Calculated properties

We ran HSE06 with spin-orbit coupling on CsZn4As3 (space group P4/mmm) and found that its theoretical band gap Eg is 0.48 eV.
When KAgSe (space group P4/nmm) is calculated with HSE, the theoretical band gap Eg is 1.42 eV.
When cubic elpasolite Rb₂NaLuF₆ is calculated with HSE, the theoretical band gap Eg is 8.50 eV.
When WBrCl₂ (space group Cmcm, no. 63) is calculated with r2SCAN+U+rVV10, the net magnetic moment μ is 0.00 Bohr magnetons per atom.
We ran r2SCAN+rVV10 on Na₂Mn₂OSe₂ (space group I4/mmm, no. 139) and found that its cell volume per atom is 18.1 Å^3/atom.
We ran r2SCAN+rVV10 on AcICl₃ (space group P2₁/m, no. 11) and found that its E_f is -2.31 eV atom⁻¹.
We ran r²SCAN on PbCr₂Se₄ (space group P2/m, no. 10) and found that its E_f is -0.74 eV atom⁻¹.
When MnFeS2 (space group P-42c) is calculated with r²SCAN, the calculated density is 3.62 g cm⁻³, the decomposition energy (negative if stable) is 30 meV per atom and the E_coh per atom is 4.26 eV atom⁻¹.
When YFe₂P₂ (space group I4/mmm, no. 139) is calculated with r²SCAN, the calculated density is 6.27 g cm⁻³, the E_coh per atom is 4.94 eV atom⁻¹ and the electronic density of states at the Fermi level N(EF) is 0.36 per eV per atom.
We ran r2SCAN+D4 on TiIF₃ (space group P4/nmm, no. 129) and found that its E_f is -2.91 eV atom⁻¹.
When the (0001) surface of Hf4GaC3 (space group P3m1) is calculated with r²SCAN, the γ_surf is 2.07 J/m^2.
When CoTiF6 (space group R-3) is calculated with r2SCAN+U, the maximum on-site magnetic moment is 2.65 Bohr magnetons, the magnetisation μ0M is 0.00 T and the energy gain of the FM state over the most stable alternative spin configuration is -1 meV per magnetic atom.
When Cs₂Zn₃N₂S (space group Cc, no. 9) is calculated with r²SCAN, the E_f is -0.43 eV atom⁻¹.
When ReTcTe4 (space group P-1) is calculated with HSE, the theoretical band gap Eg is 0.63 eV.
When Cs₂Ca₃Br₈ (space group R-3m, no. 166) is calculated with r²SCAN, the E_f is -2.18 eV atom⁻¹.
We ran r2SCANh on La₂AlO₃N (space group I4mm, no. 107) and found that its net magnetic moment μ is 0.00 Bohr magnetons per atom.
When LaCeLu₂O₆ (space group Pmc2₁, no. 26) is calculated with r2SCAN+U (remark: the magnetic order is undecided), the net magnetic moment μ is 0.10 Bohr magnetons per atom.
When β-NaFeO2-type MgSiN₂ is calculated with r²SCAN, the electronic part of the relative permittivity at the r²SCAN level is 4.08.
When HfCoH3 (space group Cmcm) is calculated with GGA-PBE, the E_f is -0.37 eV atom⁻¹.
When LaMnNi₄ (space group F-43m, no. 216) is calculated with r²SCAN, the maximum on-site magnetic moment is 4.24 Bohr magnetons, the magnetisation μ0M is 0.78 T, the magnitude of the spin polarization at the Fermi level is 73 % and the energy gain of the FM state over the most stable alternative spin configuration is 108 meV per magnetic atom. As measured, LaMnNi4 (alloy, P6/mmm) has an ordered moment of 3.25 μB (for Mn, 30 K, neutron powder diffraction).
We ran r²SCAN on ZrAl₂ (space group Fd-3m, no. 227) and found that its net magnetic moment μ is 0.00 Bohr magnetons per atom.
We ran r2SCAN+U+rVV10 on NaAg₄Mn₂Cl₁₂ (space group P2/m, no. 10) and found that its calculated density is 3.60 g cm⁻³, its decomposition energy (negative if stable) is 41 meV per atom and its electronic density of states at the Fermi level N(EF) is 0.38 per eV per atom.
When Na₂AgInF₇ (space group Imma, no. 74) is calculated with r²SCAN, the net magnetic moment μ is 0.00 Bohr magnetons per atom.
We ran the RPA on formation and cohesion (on PBEsol's orbitals) on YCoAl2 (space group Cmcm) (remark: from ferromagnetic hcp Co) and found that its ΔEf^RPA is -0.52 eV atom⁻¹.